## Cd4SSe3 in R3m, -2% biaxial strain in the (0001) plane
GGA-PBEsol results
remark: without LO-TO splitting
highest phonon wavenumber at q = 0 (without LO–TO splitting): 279 1/cm

## NiAs-type SnIr, +1.5% biaxial strain in the (11-20) plane, other dimensions held
optB88-vdW results
remark: without LO-TO splitting
highest phonon wavenumber at q = 0 (without LO–TO splitting): 157 1/cm

## LaAg2GeSi in I4mm, +1.2% biaxial strain in the (001) plane
r²SCAN results
remark: without LO-TO splitting
highest phonon wavenumber at q = 0 (without LO–TO splitting): 347 1/cm

## orthorhombic Zn₂Pt₂IrNiTa₂ in No. 21, +1.6% biaxial strain in the (001) plane, other dimensions held
r²SCAN results
remark: without LO-TO splitting
highest phonon wavenumber at q = 0 (without LO–TO splitting): 214 1/cm

## Zr2VGa3 in R-3m
r²SCAN results
remark: without LO-TO splitting
highest phonon wavenumber at q = 0 (without LO–TO splitting): 365 1/cm

## TiPt2In in P4/mmm
SOGGA results
remark: without LO-TO splitting
highest phonon wavenumber at q = 0 (without LO–TO splitting): 276 1/cm

## tetragonal sodium cobalt oxide in No. 129
MACE-MPA-0+D3(BJ) (machine-learned potential) results
remark: not the ground state; without LO-TO splitting
highest phonon wavenumber at q = 0 (without LO–TO splitting): 684 1/cm
measured: NaCoO2 (R-3m): highest zone-centre phonon = 586 cm⁻¹ (powder, Raman scattering)

## orthorhombic GaLiSeS in No. 24, +0.75% biaxial strain in the (001) plane
CHGNet 0.3.0 (machine-learned potential) results
remark: without LO-TO splitting
highest phonon wavenumber at q = 0 (without LO–TO splitting): 266 1/cm

## In5N2PAs2 in R3m
PET-OMat-S (machine-learned potential) results
remark: without LO-TO splitting
highest phonon wavenumber at q = 0 (without LO–TO splitting): 490 1/cm

## rhombohedral La₂Ca₃ in No. 166, at 8 GPa
GGA-PBEsol results
remark: without LO-TO splitting
highest phonon wavenumber at q = 0 (without LO–TO splitting): 207 1/cm

## Nb2PdSi2 in Immm
HSE results
remark: without LO-TO splitting
highest phonon wavenumber at q = 0 (without LO–TO splitting): 496 1/cm

## triclinic MoNb₂O₈ in No. 1, +2.4% biaxial strain in the (001) plane, other dimensions held
r²SCAN results
remark: without LO-TO splitting
highest phonon wavenumber at q = 0 (without LO–TO splitting): 926 1/cm

## tetragonal AlGaBeSe₄ in No. 82, -1.6% biaxial strain in the (001) plane
HSE results
remark: without LO-TO splitting
highest phonon wavenumber at q = 0 (without LO–TO splitting): 491 1/cm

## Ba2AgCuSb2 in P-6m2, on the lattice of Ba2AgCuAs2
GGA-PBEsol results
remark: without LO-TO splitting
highest phonon wavenumber at q = 0 (without LO–TO splitting): 234 1/cm

## tetragonal PbCo₄Mn₃ in No. 139
GGA-PBEsol results
remark: without LO-TO splitting
highest phonon wavenumber at q = 0 (without LO–TO splitting): 287 1/cm

## L12 SnPt₃ in No. 221, +1% biaxial strain in the (111) plane
vdW-DF-C09 results
remark: without LO-TO splitting
highest phonon wavenumber at q = 0 (without LO–TO splitting): 182 1/cm

## orthorhombic In₂SnPd in No. 65
HSE results
remark: without LO-TO splitting
highest phonon wavenumber at q = 0 (without LO–TO splitting): 199 1/cm

## Mo2Si in P-31m
HSE results
remark: without LO-TO splitting
highest phonon wavenumber at q = 0 (without LO–TO splitting): 467 1/cm

## Hf3Sb in Pm-3n, on the lattice of Ti3Sb
GGA-PBEsol results
remark: without LO-TO splitting
highest phonon wavenumber at q = 0 (without LO–TO splitting): 224 1/cm

## tetragonal CuFr₅O₂Te in No. 123, -2% biaxial strain in the (110) plane
PET-MAD-S 1.6 (machine-learned potential) results
remark: without LO-TO splitting
highest phonon wavenumber at q = 0 (without LO–TO splitting): 658 1/cm

## orthorhombic SnCdPbTe₃ in No. 44
DFT-LDA results
remark: without LO-TO splitting
highest phonon wavenumber at q = 0 (without LO–TO splitting): 119 1/cm

## monoclinic ZnSrF₅ in No. 15
PET-MAD-S 1.6 (machine-learned potential) results
remark: without LO-TO splitting
highest phonon wavenumber at q = 0 (without LO–TO splitting): 580 1/cm

## trigonal ZrIn₂F₆ in No. 164
optB88-vdW results
remark: without LO-TO splitting
highest phonon wavenumber at q = 0 (without LO–TO splitting): 549 1/cm

## rhombohedral TaAgCl₆ in No. 148, -0.75% biaxial strain in the (0001) plane
r²SCAN results
remark: without LO-TO splitting
highest phonon wavenumber at q = 0 (without LO–TO splitting): 378 1/cm